Computed values

Mo growth on Mo(110) by thermal ALD, half-cycle A: Mo(C₆H₆)₂, half-cycle B: (CH₃)₃CNH₂, doses: 10 Pa for 2 s then 100 Pa for 10 s, with 5 s purges | a mean-field microkinetic model on optB88-vdW//rev-vdW-DF2 (worse than guessing on published processes) (remark: this model missed its lab check; the model has no sink for the precursor's carbon, so any that stays limits growth; no growth of Mo, with solid C favoured; that may be false, as this functional puts deposition too far uphill; the precursor alone deposits more if its residues can form a compound) | net Mo GPC at 400 °C 0.00 atoms/nm²
amorphous 2:2:1 indium-gallium-zinc oxide, O atom (of a hydroxyl; neighbours Ga at 1.99 Å (which has 4 O), In at 2.24 Å (6 O), In at 2.25 Å (6 O); H at 0.988 Å; 0.99 Å from the defect) at interstitial H (charge +1; as a hydroxyl; nearest metals In at 2.6 Å, Ga at 2.6 Å, In at 2.7 Å, Ga at 2.7 Å and Ga at 3.0 Å) | r²SCAN (remark: not checked against measurements; a learned potential made the glass; without the cell's charged background, about 0.2 eV higher per unit of positive charge; with the core hole its sign may differ) | initial-state O 1s core-level binding energy shift relative to the O average in the defect-free film 1.67 eV | change in the atom's initial-state O 1s binding energy on introducing the defect 1.90 eV
Ir–Pt pair (neutral atoms, isolated), lowest-energy electronic solution found | scalar-relativistic r2SCAN | energy of the HOMO with the atoms 0.45 Å apart -3.49 eV | energy of the HOMO with the atoms 0.5 Å apart -4.00 eV | energy of the HOMO with the atoms 0.6 Å apart -4.65 eV | energy of the HOMO with the atoms 0.7 Å apart -4.96 eV | energy of the HOMO with the atoms 0.8 Å apart -5.24 eV | energy of the HOMO with the atoms 0.9 Å apart -5.30 eV
alpha-quartz SiO2 [P3221], Os on Si's site, net spin 2 μB at charge -2 and 3 μB at charge -3 | HISS + one-dimensional multiphonon theory with HSE06 coupling (remark: a lower electronic state was found; an unsure charge correction; the repulsion is overstated; such values missed their lab check badly, and real capture can be far faster) | direct NMP electron capture cross section, 300 K, charge state -2 2.1e-23 cm²
diamond cubic Si [Fd-3m], iron-boron pair (Feᵢ–B_Si), charge 0, C3v symmetry, local vibrational mode: the 2nd highest of 2 found about its light atoms, 2-fold degenerate | r²SCAN (remark: further local modes may be missing) | harmonic vibrational frequency 552 1/cm | ω_harm (64-site cell, 1 k-point) 549 1/cm | harmonic vibrational frequency with the defect's ¹¹B replaced by ¹⁰B 571 1/cm
amorphous 3:1:1 indium-gallium-zinc oxide, In atom (with a share of the trapped electrons; neighbours O at 2.13, 2.13 and 2.49 Å; nearest metal In at 2.95 Å; 2.92 Å from the defect) at interstitial H (charge -1; as a hydroxyl; nearest metals In at 2.7 Å, In at 2.7 Å, In at 2.9 Å, In at 3.0 Å and Ga at 3.0 Å) | r²SCAN (remark: not checked against measurements; a learned potential made the glass; metals trap two of the electrons, and in HSE06 such forms are almost never as stable as charge +1; without the cell's charged background, about 0.2 eV higher per unit of positive charge; with the core hole its sign may differ) | initial-state In 1s core-level binding energy shift relative to the In average in the defect-free film 0.64 eV | change in the atom's initial-state In 1s binding energy on introducing the defect 0.63 eV
amorphous In-Zn oxide (In:Zn = 1:1), O atom (bonded to 1 In and 2 Zn; 3.18 Å from the defect) at an O vacancy (charge +2; the missing O was bonded to 1 In and 3 Zn; nearest metals Zn at 1.9 Å, In at 2.1 Å, Zn at 2.2 Å, Zn at 3.1 Å and Zn at 3.2 Å) | LAK on r2SCAN geometries (remark: such values missed their lab check; a learned potential made the glass) | ¹⁷O C_Q 4.48 MHz
coincidence interface of Ru(0001) with O-terminated α-quartz SiO2(0001), coincidence-site match of 13:4 surface cells, θ = 13.9°, SiO₂ strain -0.9%, -0.9% | RPBE (remark: the same calculation in r2SCAN missed its lab check; an idealized interface; the bare oxygen-rich face may have a lower form) | thermodynamic work of adhesion 3.34 J/m²
SiH₄ on Ge(100)-(2×1) with each dimer atom capped by a single Cl, molecular adsorbate, areal density 0.78 nm⁻² | rev-vdW-DF2//r2SCAN+rVV10 (remark: not checked against measurements) | Ead (negative values indicate attraction to the surface) -0.12 eV
TiN(111) covered by 2/3 ML O + 1/3 ML OH, both on the N sites that continue the bulk lattice, O atom (in HO2; bonded to H and O, and to Ti of the surface) of reacted O2 (turned into HO2 (with H from the slab, on Ti)), surface coverage 1.08 nm⁻² | r2SCAN ΔSCF on r2SCAN+rVV10 geometries (remark: its lab check passed, but had no case like this; an idealized termination; other products may be lower) | O 1s binding energy (referenced to the Fermi level, calibrated to one measured line) 533.34 eV
4H-SiC, manganese substituting for silicon, 4H polytype, charge +1, spin 1, on the hexagonal site of Si, about C3v symmetry, nucleus: C with 4 Si at 1.88 to 1.90 Å, 4.73 Å from the atom with the most spin, mean of 3 alike | PBEsol on HSE06 geometries (remark: may be spin-contaminated) | carbon-13 contact hyperfine coupling 0.52 MHz | dipolar ¹³C hyperfine coupling constant T (A∥ = a_iso + 2T) -0.10 MHz | ∫(ρ↑ − ρ↓) dV over the atom's Voronoi cell -0.003 electrons
a 3-atom Ni cluster on θ-TaN(0001), with a full layer of NH in the places of the next N, unreacted with the surface | r2SCAN+rVV10 (remark: this method missed its lab check; a much lower form may have been missed; rests on an intact structure that is metastable against reacting with the surface; the program warned about an electronic state; the slab's magnetism may be an artefact; an idealized termination) | energy of the heaped or upright form less the flat-lying form -0.88 eV
a free-standing (101) film of 8 cation layers cut from polar orthorhombic (Pca21) ZrO2, polar axis c, with 1 × (O replaced by 2 Cl) on each face per 37 Å² cell, faces named by its polarization as cut | LDA on r2SCAN+rVV10 geometries (remark: not checked against measurements; the film left that phase as it relaxed, and what it became depends on the search) | slab excess energy over the bulk crystal and isolated HCl and H₂O at 0 K, divided by the combined area of both faces 0.598 J/m² | total energy referenced to the monoclinic (P21/c) bulk crystal and isolated HCl and H₂O at T = 0 K 213.2 meV per cation | ΔE per O → 2 Cl exchange vs. the bare slab (HCl in, H₂O out, negative if favorable) -3.297 eV | vacuum-level shift on going from the negatively to the positively polarised face 0.01 eV
the gas-phase reaction Cu(NEtMe) → CuH + MeN=CHMe | CCSD(T)//PBE0-D3(BJ) (remark: not checked against measurements) | reaction enthalpy at 298 K 59.9 kJ/mol
BiPdSe [P2₁3] | r²SCAN | lattice parameter along the a axis 6.498 Å [experiment: a = 6.432 Å]
single gold adatom at an A-type step, with its square microfacet, on Ni(111) | r2SCAN+rVV10 (remark: this method missed its lab check on metal adatoms) | Ead at the lower side of the step edge (isolated-atom reference, negative = stable) -4.264 eV